Computed values

- rhombohedral graphite (C) [R-3m], sheet, 3 layers: LDA (remark: doubtful) electron work function 4.58 eV [experiment: C (graphene, P63/mmc): work function 4.34 eV (monolayer, film)]
- NbSTe [R3m], nanosheet, layer number N = 1: rSCAN calculated Eg 0.00 eV
- ZnSnCTe [R3m]: PBEsol DOS within ~0.2 eV of EF 0.303 states/eV per atom, average band velocity magnitude at EF 5.128 10⁵ m/s
- SnGe2S2O4 [P1]: r2SCAN avg. distance from S to its 2 NNs 2.295 angstrom
- PbGe [P3m1], Ag substituting for Pb (site 1 of 3), 1 in 12: PET-OMat-S (machine-learned potential) substitution energy E_sub 0.62 eV
- SrCu2O3 [Pmmn]: PBE volume per atom 13.7 Å³/atom
- Ru2Rh [Cmcm], (001) surface, 10.7 Å film: PBEsol surface energy per unit area 2.89 J/m2
- Sc2InAl2N5 [R3m]: LDA c13 103.7 GPa, c33 488.2 GPa, c44 129.1 GPa, ν_VRH 0.241